Calculated properties

Sr2Ca(SO4)F4 (Pmma) by DFT-HSE06 -> computed E_g^dir 7.50 eV, volumetric mass density 3.84 g cm⁻³, E_hull (compound itself excluded from the hull) 38 meV per atom
CuCoO2 delafossite by r²SCAN+U -> computed E_g^dir 2.43 eV
Na4Mg2Sn6B9N9Se16 (P3m1) by DFT-HSE06 -> computed E_g^dir 0.57 eV
Ba5Sr7Sc2In2Ir4O24 (P2) by DFT-HSE06 -> computed E_g^dir 3.08 eV, computed band gap with SOC 2.89 eV
HoPaO4 (I41/amd) by DFT-HSE06 (remark: 4f levels left out) -> computed E_g^dir 4.77 eV
K2Zn2Al7P9 (Imm2) by DFT-HSE06 -> computed E_g^dir 2.03 eV
ScGa3N4 (Cmcm) by DFT-HSE06 -> computed E_g^dir 3.63 eV, volumetric mass density 5.11 g cm⁻³, E_hull (compound itself excluded from the hull) 150 meV per atom
In3O2(OH)4F (P21) by HSE06+D3 -> computed E_g^dir 3.15 eV, computed band gap with SOC 3.15 eV, volumetric mass density 5.10 g cm⁻³, E_hull (compound itself excluded from the hull) 64 meV per atom
Zr2GeSeS4 (P21/m) by DFT-HSE06 -> computed E_g^dir 1.14 eV, computed band gap with SOC 1.13 eV
Sr2(SeO4)2·H2O (P3121) by DFT-HSE06 -> computed E_g^dir 6.08 eV
A-neodymium(III) oxide by DFT-HSE06 (remark: 4f levels left out) -> computed E_g^dir 5.67 eV, computed band gap with SOC 5.25 eV [expt.: band gap 4.7 eV (single crystal, optical absorption edge); Nd2O3 (C-form, Ia-3): optical gap 4.0 eV (film, 298 K, UV absorption edge)]
Ca9Y2O12 (C2/m) by DFT-HSE06 -> computed E_g^dir 5.28 eV, volumetric mass density 3.65 g cm⁻³, E_hull (compound itself excluded from the hull) 46 meV per atom
Ca7Mg2Sb2Te6 (P-3m1) by DFT-HSE06 -> computed E_g^dir 2.54 eV, computed band gap with SOC 1.63 eV
GaVI2Br (Cmcm) by DFT-HSE06 -> computed E_g^dir 3.20 eV
BaNb2O6 (Pmma) by DFT-HSE06 -> computed E_g^dir 3.95 eV, volumetric mass density 5.53 g cm⁻³, E_hull (compound itself excluded from the hull) 35 meV per atom [expt.: BaNb2O6 (phase not stated): density 5.44 g/cm³; BaNb2O6 (C2221): band gap 3.84 eV (powder, diffuse reflectance)]
Ag2Au4Ga3Al3O12 (C2/m), no spin by DFT-HSE06 -> computed E_g^dir 1.90 eV, volumetric mass density 8.89 g cm⁻³
platinum monoxide (P42/mmc) by DFT-HSE06 -> computed E_g^dir 1.03 eV
Ba3InN3 (P63/m) by DFT-HSE06 -> computed E_g^dir 1.17 eV, computed band gap with SOC 1.05 eV
CsGaS2-mC16 (C2/c) by DFT-HSE06 -> computed E_g^dir 4.31 eV, computed band gap with SOC 4.30 eV
titania (Cmce) by DFT-HSE06 -> computed E_g^dir 3.93 eV [expt.: TiO2 (anatase, I41/amd): smallest direct gap 3.98 eV (experiment quoted from earlier work)]
InGaSb2 (Pna21) by DFT-HSE06 -> computed E_g^dir 0.49 eV, computed band gap with SOC 0.23 eV, volumetric mass density 5.59 g cm⁻³, E_hull (compound itself excluded from the hull) 16 meV per atom [expt.: Ga0.5In0.5Sb (alloy, F-43m): band gap 0.43 eV, band gap 0.34 eV]
Hg5TeS4 (I-4) by DFT-HSE06 -> computed E_g^dir 0.26 eV, computed band gap with SOC 0.18 eV
ReN2H (R3m) by DFT-HSE06 -> computed E_g^dir 2.76 eV
Mg11V10O21 (P-3m1) by DFT-HSE06 -> computed E_g^dir 3.52 eV
antimony(III) oxide (P21/c), without spin polarization by r²SCAN+rVV10 -> computed E_g^dir 3.24 eV [expt.: Sb2O3 (orthorhombic, Pccn): optical gap 3.3 eV]
lambda-tantala (Pbam) by DFT-HSE06 -> computed E_g^dir 3.77 eV, computed band gap with SOC 3.74 eV, volumetric mass density 8.53 g cm⁻³, E_hull (compound itself excluded from the hull) 22 meV per atom [expt.: Ta2O5 (Amm2): band gap 4.0 eV (powder, diffuse reflectance); Ta2O5 (phase not stated): band gap 4.2 eV (300 K), density 8.2 g/cm³ (given as specific gravity)]
Ba2InAs2F (I-42d) by DFT-HSE06 -> computed E_g^dir 1.66 eV, computed band gap with SOC 1.43 eV
SrLaMnAlO6 (F-43m) by DFT-PBEsol -> computed E_g^dir 1.56 eV
Zn2Sn2AsP3 (C2) by DFT-HSE06 -> computed E_g^dir 1.40 eV, computed band gap with SOC 1.36 eV, volumetric mass density 4.75 g cm⁻³, E_hull (compound itself excluded from the hull) 3 meV per atom
InSeS (P21/c) by DFT-HSE06 -> computed E_g^dir 2.41 eV, computed band gap with SOC 2.08 eV
W3MoS8 (P-6m2) by DFT-HSE06 -> computed E_g^dir 1.87 eV, computed band gap with SOC 1.28 eV [expt.: Mo0.25W0.75S2 (alloy, P63/mmc): band gap 2.27 eV (1 layer, 300 K, scanning tunnelling spectroscopy)]
Be4TeSe3 (Pmn21) by DFT-HSE06 -> computed E_g^dir 3.69 eV